Calculated properties

- Sr2HfZrO6 (I4/m, tetragonal), +0.8% biaxial strain in the (001) plane: GGA-PBEsol energy relative to the unstrained cell 1.434 meV/atom, mean in-plane stress, positive in tension 2.380 GPa
- CoPd2NiGe4 (Pm), +1.5% uniaxial strain along [001]: optB88-vdW calculated band gap 0.00 eV
- In2NSb (P-4m2): vdW-DF-cx lowest optical phonon at the zone centre (negative if imaginary) 44.98 cm⁻¹
- high quartz (SiO2), +1.2% uniaxial strain along [1-100]: GGA-PBE volume 14.1 Å³ per atom [lab value: unstrained SiO2 (P6222): volume = 13.23 Å³/atom (diffraction)]
- In2Al4N5Sb (P3m1, trigonal), at 3 GPa: SCAN density of states within about 0.4 eV of the Fermi level 0.105 states/eV per atom
- GaInAlN3 (P3m1): GGA-PBE mean electron effective mass 0.27 electron masses
- SnC3O8 (C2, monoclinic): PBE0@PBE calculated band gap 5.62 eV
- NiIn (P3m1, trigonal), on the lattice of AgIn: GGA-PBE net magnetic moment 0.12 μB per atom
- ThCdSe3 (Cmcm, orthorhombic): LDA (remark: doubtful: it includes the strain energy of another functional's geometry) formation energy -1.24 eV per atom
- AgInS2 (R3m, rhombohedral): PET-OMat-S (machine-learned potential) volume 22.5 Å³ per atom [lab value: AgInS2 (R-3m): volume = 19.76 Å³/atom (diffraction)]
- BaTeF6 (Fdd2, orthorhombic), -2% uniaxial strain along [010]: optB88-vdW (remark: doubtful) hole mass (harmonic mean over directions) 5.611 m_e
- CaF2-type CoSi2, -3% biaxial strain in the (001) plane: PET-OMat-S (machine-learned potential) lowest optical phonon at the zone centre (negative if imaginary) 281.1 cm⁻¹
- CuPt-ordered InGaSb2, -1% uniaxial strain along [11-20]: GGA-PBEsol (remark: without LO-TO splitting) highest zone-center phonon frequency 207 cm⁻¹
- WN2 (Fd-3m, cubic): GW (G0W0 from PBE) calculated band gap 0.83 eV
- TiNb3Ru6Al2 (P-3m1, trigonal): GGA-PBEsol (remark: doubtful) density of states within about 0.4 eV of the Fermi level 0.305 states/eV per atom
- TiMn2 (P63/mmc), -1.2% biaxial strain in the (0001) plane: r²SCAN net magnetic moment 1.55 μB per atom